crystal; symmetry; case; theory; remark; result; experiment
Sb2WO6; Aea2; -; PBEsol; -; V/N 13.5 Å3/atom; Sb2WO6 (P-1): volume 14.04 Å³/atom (295 K, diffraction)
Au2P3; C2/m; -; PBE; -; V/N 19.6 Å3/atom; volume 18.77 Å³/atom (diffraction)
CoCr2O4; F-43m; -2.25% biaxial strain in the (111) plane, other dimensions held; PBE; -; "largest local spin magnetic moment μ_spin 2.803 μ_B; elastic strain energy 15.32 meV atom⁻¹; average in-plane normal stress (+ tensile, − compressive) -10.42 GPa"; -
Ba2BiTaO6; Pmm2; +1.5% (100) biaxial strain; vdW-DF2; -; V/N 19.5 Å3/atom; -
ordered AlAs0.5Sb0.5; P3m1; under biaxial strain of +2% in the (0001) plane, other dimensions fixed; PET-OMAD-S (machine-learned potential); without LO-TO splitting; highest optical phonon frequency at Γ 332 cm^-1; -
Ir2GeSi2; I4/mmm; -; MACE-MPA-0 (machine-learned potential); -; lowest optical-branch frequency at the BZ center (negative for an imaginary mode) -121.0 cm^-1; -
rosiaite (PbSb2O6); -; at p = 3 GPa; PBE; -; static relative permittivity 15.0; -
YAlN2; R-3m; -; PBEsol; without LO-TO splitting; highest optical phonon frequency at Γ 622 cm^-1; -
NbCo2Ga; P4/mmm; -; PET-OMat-S (machine-learned potential); -; V/N 13.1 Å3/atom; NbCo2Ga (Fm-3m): volume 13.17 Å³/atom (diffraction)
Ba2LaNbO6; Fm-3m; -; r2SCAN; doubtful: it includes the strain energy of another functional's geometry; formation energy -3.31 eV per atom; -
WAl4; Cm; +0.5% uniaxial strain along [001]; PBE; -; computed band gap 0.00 eV; -
ilmenite-type MnSnO3; -; -; SevenNet-0 (machine-learned potential); -; V/N 12.6 Å3/atom; volume 12.02 Å³/atom (diffraction)
EuCd2P2; P-3m1; at p = 6 GPa; LDA; -; largest local spin magnetic moment μ_spin 6.698 μ_B; -
VCr3Si4; R3; +0.8% (0001) biaxial strain; r2SCAN; -; DOS within ~0.2 eV of EF 0.835 states/eV per atom; -
ordered In0.5Ga0.25Al0.25N; P3m1; +0.5% (0001) biaxial strain; PBEsol; -; "unit cell dimension a 3.351 angstrom; cell length c 10.89 angstrom; volumetric mass density 5.993 g/cm^3; nearest-neighbor distance averaged over all atoms 1.996 angstrom; min. In–1NN distance 2.101 angstrom; largest In–ligand distance in the first coordination shell 2.177 angstrom"; -
Sc2InN3; I4/mmm; -2.25% [001] uniaxial strain; LDA; -; computed lowest direct bandgap 0.403 eV; -